DFT results

According to r2SCAN, hexagonal Laves phase Mg₂Ca has a volume of 28 Å³/atom. Experimentally, Mg2Ca (P63/mmc) has a volume of 28.62 Å³/atom (diffraction).
According to r2SCAN, Mg₂SrSiH₂ [P-3m1, No. 164] has a volume of 19 Å³/atom.